Computed values

[DFT (r2SCAN)] Nd2Fe3CoSi4 in C222: bulk modulus = 109 GPa
[DFT (r2SCAN)] ThFeSi3 in I4mm: bulk modulus = 135 GPa
[DFT-PBEsol] C14 TiMn2: bulk modulus = 240 GPa
[DFT-PBEsol] TaV2Mo2C3 in I4/mmm: bulk modulus = 292 GPa
[DFT (r2SCAN)] tetragonal Ir-Mn-Sn compound Ir2MnSn in I4/mmm: bulk modulus = 218 GPa
[DFT (r2SCAN)] orthorhombic Fe-Co-Ga compound FeCo2Ga4 in Cmmm: bulk modulus = 122 GPa
[r2SCAN+U] trigonal manganese ruthenium oxide MnRu2O6 in P-31m: bulk modulus = 115 GPa
[DFT (r2SCAN)] tetragonal Co4(CN2)N3 in P-4m2: bulk modulus = 147 GPa
[r2SCAN+U] rhombohedral YCu3InTc3O12 in R-3: bulk modulus = 219 GPa
[DFT (r2SCAN)] monoclinic TiGeO4 in P2/c: bulk modulus = 248 GPa
[r2SCAN+U] monoclinic NiFe2O4 (NFO) in C2/m: bulk modulus = 199 GPa; vs lab value: NiFe2O4 (trevorite, Fd-3m): bulk modulus = 182.3 GPa (adiabatic, ultrasonic)
[DFT-PBEsol] L10 MnRh: bulk modulus = 218 GPa
[r2SCAN+U] FeF3 in P6/mmm: bulk modulus = 85 GPa; vs lab value: FeF3 (R-3c): bulk modulus = 14 GPa (time-of-flight neutron powder diffraction to 8.28 GPa)
[DFT-PBEsol] tetragonal Ni-Pd-Cu compound Ni4Pd4Cu in I4/mmm: bulk modulus = 207 GPa
[DFT (r2SCAN)] W2Fe3Co in R-3m: bulk modulus = 147 GPa
[DFT (r2SCAN)] La2NiO4 in I4/mmm: bulk modulus = 162 GPa
[r2SCAN+U] double perovskite barium manganese tungstate: bulk modulus = 135 GPa
[r2SCAN+rVV10] trigonal CdSb4Se4 in P-3m1: bulk modulus = 36 GPa
[DFT (r2SCAN)] BaNi3Ir2O12 in P-3: bulk modulus = 128 GPa
[DFT (r2SCAN)] orthorhombic LiPN2 in Pna2_1: bulk modulus = 142 GPa
[DFT-PBEsol] tetragonal Ti-Co-Cu-Ga compound Ti2Co3CuGa2 in P4_2/mcm: bulk modulus = 188 GPa
[DFT (r2SCAN)] tetragonal Co-Ni-Cu compound CoNi2Cu2 in P4/nmm: bulk modulus = 196 GPa
[r2SCAN+U] orthorhombic aluminum tungsten oxide Al2WO6 in Pbcn: bulk modulus = 239 GPa
[DFT (r2SCAN)] monoclinic NaC2O2 in P2_1/c: bulk modulus = 34 GPa